Q: What does PBE give for Cu substituting for Pd in PdSe in P-3m1 (1 in 18)?
A: The lattice constant a is 3.882 angstrom, the unit-cell parameter c is 5.724 angstrom, the average bond length at the dopant site (8 nearest neighbors) is 2.678 angstrom and the atomic volume change ΔΩ/Ω0 is -0.345 %.

Q: What does rev-vdW-DF2 give for aluminum incorporated on the tin sublattice (Al_Sn) (site 1 of 3) in CuSn3O4 in P4mm (8.33% Al-doped)?
A: The lattice constant a is 3.855 angstrom, the unit-cell parameter c is 9.007 angstrom, the average bond length at the dopant site (4 nearest neighbors) is 1.835 angstrom and the atomic volume change ΔΩ/Ω0 is -0.172 %.

Q: What does PBEsol give for tin incorporated on the indium sublattice (Sn_In) in ordered In0.5Al0.5N in I-42d ((001) biaxial strain ε∥ = +1.2% (ordered-cell indexing), 1 of 8 sublattice sites)?
A: The lattice constant a is 4.756 angstrom, the unit-cell parameter c is 9.117 angstrom, the average bond length at the dopant site (4 nearest neighbors) is 2.136 angstrom and the atomic volume change ΔΩ/Ω0 is 0.587 %.

In the lab, CaSb2O6 (P-31m) shows a = 5.22, c = 5.01 Å.
Task: estimate the r²SCAN result for PbSb2O6-type calcium metaantimonate.
Answer: lattice constant a 5.257 angstrom and unit-cell parameter c 5.031 angstrom

Task: estimate the PBEsol result for tin ditelluride in I4_1/amd.
Answer: lattice constant a 8.019 angstrom and unit-cell parameter c 11.34 angstrom

Q: What does PBE give for TaC in I4/mmm (under -1.6% of biaxial strain in the (001) plane)?
A: The lattice constant a is 3.116 angstrom and the unit-cell parameter c is 4.493 angstrom.

Q: What does PBE give for gallium incorporated on the palladium sublattice (Ga_Pd) in PdAu in P4/nmm (1 out of 16)?
A: The lattice constant a is 2.854 angstrom, the unit-cell parameter c is 8.141 angstrom, the average bond length at the dopant site (12 nearest neighbors) is 2.825 angstrom and the atomic volume change ΔΩ/Ω0 is -0.078 %.

Task: estimate the rVV10 result for AgCdSb3 in I4mm.
Answer: lattice constant a 4.009 angstrom, unit-cell parameter c 16.94 angstrom, density 7.141 g/cc, average nearest-neighbour interatomic distance 2.947 angstrom and avg. interlayer spacing 8.472 angstrom

Task: estimate the PBEsol result for an isolated sheet of PVC2.
Answer: lattice constant a 3.003 angstrom, average nearest-neighbour interatomic distance 1.874 angstrom, geometric thickness (center to center of the outermost atoms) 3.451 angstrom and P–neighbour distance averaged over the 3 closest atoms 1.903 angstrom

Q: What does PBE give for ScGaAlN3 in P3m1?
A: The lattice constant a is 3.050 angstrom, the unit-cell parameter c is 7.387 angstrom, the density is 5.127 g/cc, the average nearest-neighbour interatomic distance is 2.125 angstrom and the shortest interatomic distance d_min is 2.096 angstrom.

In experiments on InN (F-43m), a = 4.98 Å (cubic, 300 K) and the density is 6.97 g/cm³ (cubic, X-ray).
Task: estimate the PBE result for indium mononitride in F-43m.
Answer: lattice constant a 5.053 angstrom, density 6.634 g/cc, average nearest-neighbour interatomic distance 2.188 angstrom and shortest interatomic distance d_min 2.188 angstrom

Q: What does PBE give for Ag substituting for Au in Au in Fm-3m (1 in 27)?
A: The lattice constant a is 4.155 angstrom, the average bond length at the dopant site (12 nearest neighbors) is 2.931 angstrom and the atomic volume change ΔΩ/Ω0 is -0.075 %.

Task: estimate the PBE+D3(BJ) result for antimony incorporated on the tellurium sublattice (Sb_Te) in ordered MoSe1.5Te0.5 in P-3m1 (1 out of 6).
Answer: lattice constant a 3.323 angstrom, unit-cell parameter c 25.90 angstrom, average bond length at the dopant site (3 nearest neighbors) 2.781 angstrom and atomic volume change ΔΩ/Ω0 -0.735 %

Task: estimate the r²SCAN+D3(BJ) result for AsPTe3 in C2/m.
Answer: lattice constant a 14.54 angstrom, unit-cell parameter b 3.939 angstrom, unit-cell parameter c 9.770 angstrom, density 5.814 g/cc, average nearest-neighbour interatomic distance 2.646 angstrom and β angle of the conventional unit cell 93.77 °

Experimentally, LiI (Fm-3m) has a = 6 Å (diffraction).
Task: estimate the r²SCAN result for LiI in Fm-3m.
Answer: lattice constant a 6.001 angstrom

Q: What does rev-vdW-DF2 give for V substituting for Zr in TiZrS3Se in P3m1 (1 in 4)?
A: The lattice constant a is 3.499 angstrom, the unit-cell parameter c is 11.65 angstrom, the average bond length at the dopant site (6 nearest neighbors) is 2.408 angstrom and the atomic volume change ΔΩ/Ω0 is -3.543 %.

Task: estimate the r²SCAN result for hafnium incorporated on the niobium sublattice (Hf_Nb) (site 1 of 2) in TiNb2TaC4 in P2/m (12.5% Hf-doped).
Answer: lattice constant a 5.452 angstrom, unit-cell parameter b 3.150 angstrom, unit-cell parameter c 5.455 angstrom, average bond length at the dopant site (6 nearest neighbors) 2.254 angstrom and atomic volume change ΔΩ/Ω0 0.652 %

Task: estimate the PBE result for ordered HfTa0.5Nb0.5N2 in P3m1.
Answer: lattice constant a 3.061 angstrom and unit-cell parameter c 11.03 angstrom

Q: What does r²SCAN+D3(BJ) give for ordered Zn0.75Cd0.25Cl2 in R-3m?
A: The lattice constant a is 7.236 angstrom and the unit-cell parameter c is 17.39 angstrom.

Q: What does PBEsol give for Na3SbO3 in I-43m?
A: The lattice constant a is 9.485 angstrom.

Q: What does PBEsol give for silver incorporated on the nickel sublattice (Ag_Ni) (site 1 of 4) in ordered TiNiGe0.25Si0.75 in Pm (12.5% Ag-doped)?
A: The lattice constant a is 6.154 angstrom, the unit-cell parameter b is 3.674 angstrom, the unit-cell parameter c is 7.062 angstrom, the average bond length at the dopant site (12 nearest neighbors) is 2.694 angstrom and the atomic volume change ΔΩ/Ω0 is 2.478 %.

Task: estimate the PBE result for gold incorporated on the zinc sublattice (Au_Zn) in zinc orthosilicate in I-42d (1 out of 8).
Answer: lattice constant a 7.232 angstrom, unit-cell parameter c 6.472 angstrom, average bond length at the dopant site (4 nearest neighbors) 2.253 angstrom and atomic volume change ΔΩ/Ω0 2.269 %

Q: What does PBE give for Li2IrReO6 in R-3?
A: The lattice constant a is 5.143 angstrom, the unit-cell parameter c is 13.34 angstrom, the density is 7.957 g/cc, the average nearest-neighbour interatomic distance is 1.933 angstrom and the shortest interatomic distance d_min is 1.918 angstrom.

Task: estimate the PBEsol result for MgCd2ZnS4 in P3m1 (under +0.5% of biaxial strain in the (0001) plane).
Answer: lattice constant a 4.019 angstrom and unit-cell parameter c 13.11 angstrom